DFT results

IrNiSr₂O₆ in Fm3̄m | DFT (PBE) | magnetization M 0.50 μB per atom
ThMn12-type Fe₁₂Zr | DFT (r2SCAN) | magnetization M 2.31 μB per atom
potassium tetrafluoroferrate(III) in R3̄m | DFT (r2SCAN) | mass per unit volume 3.00 g/cm³ | atomization energy per atom 4.25 eV per atom
NaB₂AsO₆ in R3̄, pH: 7 | a Pourbaix diagram (r²SCAN, with tabulated energies of ions and oxides) | energy above the Pourbaix hull at pH = 7 and E = 1.23 V 0.20 eV per atom | mole fraction of constituent elements other than O and H leached or evolved as gas at 1.23 V, pH 7 100 % | volume of oxygen-bearing solid decomposition products relative to the original volume at 1.23 V and pH 7 0.0
BeNiHf in Pnma | DFT (PBEsol) | mass per unit volume 10.53 g/cm³ | DOS at the Fermi level 0.62 per eV per atom
LiLaSiO4 in Pna21 | DFT (r2SCAN) | volume per atom 12.4 A^3/atom
TlGeCl₃ in R3m | DFT (r2SCAN) | mass per unit volume 2.88 g/cm³ | atomization energy per atom 2.96 eV per atom
LiAuO2 in Pmmm | DFT (r2SCAN) | mass per unit volume 7.90 g/cm³ | formation energy with respect to competing phases 101 meV atom⁻¹ | atomization energy per atom 3.59 eV per atom